{"formula": "LaAlH6", "sg": "Fm-3m", "xc": "HSE06", "calculated band gap [eV]": 3.02}
{"formula": "tetragonal BaCaZn", "sg": "P4/nmm, No. 129", "xc": "PET-OMAD-S (machine-learned potential)", "elastic constant C44 [GPa]": 11.03, "Poisson's ratio (Hill average)": 0.227, "longitudinal speed of sound in a polycrystal [km/s]": 2.960, "transverse speed of sound in a polycrystal [km/s]": 1.759, "elastic Debye temperature [K]": 178.8}
{"formula": "cubic Ca4Ga6O13", "sg": "I-43m, No. 217", "xc": "HSE06", "energy of formation [eV/atom]": -2.36}
{"formula": "RbVCl6", "sg": "F-43m", "xc": "r²SCAN", "volume [Å³/atom]": 29.7}
{"formula": "monoclinic Au2AgIn", "sg": "C2/m, No. 12", "xc": "LDA", "remark": "doubtful: it includes the strain energy of another functional's geometry", "energy of formation [eV/atom]": -0.14}
{"formula": "NiZnSn2O6", "sg": "R3", "xc": "SevenNet-l3i5 (machine-learned potential)", "lowest optical phonon at the zone centre (negative if imaginary) [cm⁻¹]": 109.4}
{"formula": "monoclinic Ag2HgCl2Br2", "sg": "C2, No. 5", "case": "under +3.38% shear between [001] and [010]", "xc": "HSE06", "calculated smallest direct gap [eV]": 2.553}
{"formula": "tetragonal AuAs", "sg": "I4/mmm, No. 139", "xc": "WC", "density of states within about 0.2 eV of the Fermi level [states/eV per atom]": 0.348, "mean Fermi velocity [10⁵ m/s]": 10.55}
{"formula": "stannite Cu2HgSiTe4", "sg": "I-42m, No. 121", "case": "uniaxial strain ∥ [100]: +0.8%", "xc": "PET-OMat-S (machine-learned potential)", "volume [Å³/atom]": 28.8}
{"formula": "Ag2SbAlS4", "sg": "I-4", "xc": "BEEF-vdW", "hole mass (harmonic mean over directions) [m_e]": 0.792}
{"formula": "orthorhombic Lu2S2Te", "sg": "Immm, No. 71", "xc": "r²SCAN", "remark": "doubtful", "mean electron mass [m_e]": 0.35}
{"formula": "cubic ScAuCo4", "sg": "F-43m, No. 216", "xc": "HISS", "calculated band gap [eV]": 0.00}
{"formula": "trigonal BaLaAg2Zn2", "sg": "P-3m1, No. 164", "xc": "PET-OMAD-S (machine-learned potential)", "bulk modulus [GPa]": 44}
{"formula": "RbKS", "sg": "F-43m", "xc": "PBEsol", "remark": "doubtful", "hole mass (harmonic mean over directions) [m_e]": 2.723}
{"formula": "orthorhombic Pb2SeTe", "sg": "Pmm2, No. 25", "case": "uniaxial strain ∥ [010]: +2.4%", "xc": "r²SCAN", "lowest optical phonon at the zone centre (negative if imaginary) [cm⁻¹]": -59.71}
{"formula": "monoclinic In3GaAlP5", "sg": "Cm, No. 8", "xc": "LDA", "mean electron mass [m_e]": 0.09}
{"formula": "K2BaSrI6", "sg": "C2/m", "xc": "r2SCAN+rVV10+SOC", "energy of formation [eV/atom]": -2.10}
{"formula": "hexagonal CaCo3SnGe", "sg": "P-6m2, No. 187", "case": "cell parameters taken from CaRh3SnGe", "xc": "PBEsol", "density of states within about 0.2 eV of the Fermi level [states/eV per atom]": 1.227, "largest spin moment on one atom [μB]": 0.219}
{"formula": "rhombohedral ZnSiN2", "sg": "R-3m, No. 166", "xc": "PET-OMAD-S+D3(BJ) (machine-learned potential)", "lowest optical phonon at the zone centre (negative if imaginary) [cm⁻¹]": 105.5}
{"formula": "orthorhombic Pd4Cu", "sg": "Fmmm, No. 69", "xc": "PBEsol", "volume [Å³/atom]": 13.9}
{"formula": "monoclinic Ta2O5", "sg": "C2/m, No. 12", "measured": "Ta2O5 (Pmmm): volume = 12.73 Å³/atom (diffraction)", "xc": "PBEsol", "remark": "doubtful: a label or description may not fit the structure that was computed", "volume [Å³/atom]": 17.9}
{"formula": "tetragonal InSn", "sg": "P4/mmm, No. 123", "case": "uniaxial strain ∥ [100]: +2%", "xc": "optPBE-vdW", "remark": "doubtful: the k-mesh, or the interpolation on it, may be too coarse", "energy relative to the unstrained cell [meV/atom]": 1.998, "uniaxial stress, positive in tension [GPa]": 0.920}
{"formula": "La2AgAl7", "sg": "P4mm", "xc": "r²SCAN", "resistivity from phonons at 300 K (in the basal plane) [μΩ cm]": 36.95, "resistivity from phonons at 300 K (along c) [μΩ cm]": 70.43, "electron-phonon coupling constant λ": 0.227, "electrons' mean free path at 300 K [nm]": 10.48}
{"formula": "monoclinic SbN2SeS", "sg": "C2/m, No. 12", "xc": "LDA", "bulk modulus [GPa]": 19}
{"formula": "tetragonal Ag4SnSb", "sg": "P4/mmm, No. 123", "xc": "r²SCAN", "lowest optical phonon at the zone centre (negative if imaginary) [cm⁻¹]": 41.39}
{"formula": "monoclinic Rb2K2AuICl2", "sg": "P2/m, No. 10", "xc": "LDA", "remark": "doubtful: it includes the strain energy of another functional's geometry", "energy of mixing from Rb4AuICl2 and K4AuICl2 in the P2/m structure [meV/atom]": 11.49}
{"formula": "cubic Cs2AgGaCl6", "sg": "Fm-3m, No. 225", "xc": "PBEsol", "lowest optical phonon at the zone centre (negative if imaginary) [cm⁻¹]": 52.41}
{"formula": "orthorhombic VMoSi2", "sg": "Pmm2, No. 25", "case": "cell parameters taken from TiMoSi2", "xc": "PBEsol", "mean distance to the nearest neighbour [Å]": 2.584, "mean distance from the V site to its 12 nearest neighbours [Å]": 2.738}
{"formula": "tetragonal SrMgRh2N2", "sg": "P4/mmm, No. 123", "xc": "HSE12s", "volume [Å³/atom]": 16.2}
{"formula": "monoclinic Cs2BaMg2S4", "sg": "C2/m, No. 12", "xc": "r2SCAN+D3(BJ)-ATM", "static permittivity": 8.2}
{"formula": "orthorhombic Ca3SeSiC2", "sg": "Cmmm, No. 65", "xc": "PBEsol", "highest zone-centre vibration of the computed cell [cm⁻¹]": 1094}
{"formula": "trigonal Ga4Al4TeSe7", "sg": "P3m1, No. 156", "case": "[11-20] axis strained by +2%, remaining dimensions unchanged", "xc": "r2SCAN+D3(BJ)", "lowest optical phonon at the zone centre (negative if imaginary) [cm⁻¹]": 11.99}